At the DFT (r2SCAN) level, AgNb2Se4 (Pnnm) shows a crystallographic density D_x of 6.59 g/cm³, a formation energy ΔE_cp relative to the most competing phases of 34 meV atom⁻¹, an atomisation energy per atom of 4.52 eV per atom and a total density of states (TDOS) at E_F of 0.50 per eV per atom.

At the r2SCAN+rVV10 level, InBS3 (R-3) shows a bulk modulus K of 40 GPa.

At the r2SCAN+rVV10 level, CsAg2VO4 (I-42d) shows an E_f of -1.6 eV per atom.

At the r2SCAN+rVV10 level, BaMg3GeBiI (P-3m1) shows an E_f of -0.8 eV per atom.

According to DFT (r2SCAN), Ca2PI (R-3m) has a total magnetic moment per atom of 0.0 μ_B/atom.

At the r2SCAN+rVV10 level, CsTa25Te6Se4 (P-4) shows an E_f of -0.3 eV per atom.

At the hybrid DFT (HSE06) level, delafossite CuGaO2 (R-3m) shows a calculated energy gap of 2.5 eV. Experiment gives it a band gap of 2.55 eV (powder, optical absorption).

According to r2SCAN+rVV10, Sr3Mg2As2Se2 (R-3m) has a bulk modulus K of 50 GPa.

At the DFT (PBEsol) level, Cu2WMoO8 (P-1) shows a maximum local magnetic moment of 0.52 Bohr magnetons, a magnetization of 0.00 T and an E(lowest non-FM order) − E(FM) of -61 meV per magnetic atom.

According to DFT (r2SCAN), Na3VO4 (Pnma) has a total magnetic moment per atom of 0.0 μ_B/atom.

At the DFT (r2SCAN) level, Ca9In3O2 (C2/m) shows a bulk modulus K of 41 GPa.

According to DFT (r2SCAN), KNaRh2Sn5 (I4/mcm) has a V/N of 26 Å³ per atom.

At the r2SCAN+D4 level, TiVTe4 (P2/m) shows a crystallographic density D_x of 6.28 g/cm³, a formation energy ΔE_cp relative to the most competing phases of 47 meV atom⁻¹ and a total density of states (TDOS) at E_F of 0.39 per eV per atom.

At the DFT (r2SCAN) level, Na4Pb2Si3O12 (R-3c) shows a total magnetic moment per atom of 0.0 μ_B/atom.

According to DFT (r2SCAN), the (02-21) surface of SrCu9Al4 (R3c) has a surface energy of 1.4 J/m².

According to DFT (r2SCAN), Zr9Ga2C6 (P-31m) has a bulk modulus K of 130 GPa.

At the DFT (PBEsol) level, K5Pd7Sc5Te19 (P3m1) shows a total magnetic moment per atom of 0.0 μ_B/atom.

According to hybrid DFT (HSE06), Cu2Ga2W3MoO16 (Pc) has a V/N of 11 Å³ per atom.

According to DFT (r2SCAN), the (1 1 0) surface of Zn4TeO7 (F-43m) has an ionization potential (IP) of 7.0 eV.

At the G0W0@r2SCAN level, ScGaTeO6 (P321) shows a calculated G₀W₀ quasiparticle band gap of 5.75 eV.

At the DFT (r2SCAN) level, GdAg7V8O8F32 (P1) shows a shear modulus μ of 14 GPa and a Young's modulus E of 37 GPa.

According to r2SCAN+rVV10, CdBeSiTe4 (I-4) has a V/N of 30 Å³ per atom.

At the the study of a defect (r2SCAN, against HSE06's band edges, with one trapped carrier's self-interaction removed) level, an indium atom occupying a cadmium lattice site (InCd) in Cd2GeSiP4 (I-4) shows a mid-gap defect formation energy in the most favourable chemical-potential limit of 0.28 eV.

At the r2SCAN+U level, spinel FeV2O4 shows an E_f of -2.2 eV per atom.

According to DFT (PBEsol), Hf8CdAl2PbN5 (P3m1) has an E_f of -1.2 eV per atom.

At the DFT (r2SCAN) level, Fe2Ni7 (P-31m) shows an E_f of 0.0 eV per atom.

At the r2SCAN+rVV10 level, the (0 0 1) surface of Cs4MgCd5Te2S6 (P2_1) shows an ionization potential (IP) of 3.1 eV.

At the DFT (r2SCAN) level, a neutral oxygen vacancy (VO) in Ti2SnO6 (P-31m) shows a change in net spin moment caused by a single vacancy of 0.00 Bohr magnetons.

According to DFT (r2SCAN), CaScIr (P4/nmm) has a V/N of 23 Å³ per atom.

At the DFT (r2SCAN) level, Li28Zr17N32 (Cm) shows a bulk modulus K of 142 GPa.

At the DFT (r2SCAN) level, the (02-21) surface of GeSi3O8 (P3_221) shows a surface energy of 1.6 J/m².

At the DFT (LDA) level, the (001) surface of Ni7AlP (Pmmm) (no spin) shows a surface energy of 2.2 J/m².